CH6MnN10 (P21/c): theory against experiment

Volume
- calculated, r2SCAN+rVV10: 10.4 Å³/atom
- experiment: 11.37 Å³/atom (298 K, diffraction)
- experiment: 11.12 Å³/atom (230 K, diffraction)
- experiment: 11.40 Å³/atom (320 K, diffraction)